formula & space group & expt. & functional & remark & E_form [eV atom⁻¹] \\
\hline
PtPdSi & Amm2 & - & GGA-PBE & - & -0.6 \\
ScSnSbTe4 & R3m & - & vdW-DF2 & doubtful: it includes the strain energy of another functional's geometry & -0.5 \\
CaF2 & Pnma & CaF2 (Fm-3m): formation enthalpy = -1225.9 kJ/mol (298 K) & DFT-LDA & doubtful: it includes the strain energy of another functional's geometry & -4.2 \\
ScNb & P-6m2 & - & GGA-PBE & - & 0.2 \\
GeSSe & Cc & - & GGA-PBEsol & - & -0.3 \\
Zn2GeSiN4 & Pc & - & revPBE & doubtful: it includes the strain energy of another functional's geometry & -0.5 \\
B1 LaTe & - & formation enthalpy = -279.2 kJ/mol, or -1.447 eV/atom (298 K, Knudsen effusion mass spectrometry) & SevenNet-0 (machine-learned potential) & - & -1.6 \\
CuGaI4 & C2/m & - & PET-OMAD-S (machine-learned potential) & doubtful: it includes the strain energy of another functional's geometry & -0.4 \\
Sc2Al & P63/mmc & - & DFT-LDA & doubtful: it includes the strain energy of another functional's geometry & -0.4 \\
Sn3SiGeC3 & P3m1 & - & PET-MAD-S 1.6 (machine-learned potential) & doubtful: it includes the strain energy of another functional's geometry & 0.5 \\
alpha-LiAlSi2O6 & - & formation enthalpy = -3054 kJ/mol (298.15 K, critical compilation of experimental data) & PBE+D3(BJ) & doubtful: it includes the strain energy of another functional's geometry & -2.8 \\
Sc2Nb2AlGa3Sb4 & Cm & - & GGA-PBEsol & - & -0.3 \\